Computed values

formula & space group & functional & result & observed \\
\hline
VPt3 & Pm-3m & AM05 & total magnetic moment per atom 0.31 μB/atom & saturation moment per atom = 0.025 μB (4.2 K, high-field magnetization to 150 kOe) \\
MoWO4 & Pc & HSEsol & calculated band gap 0.00 eV & - \\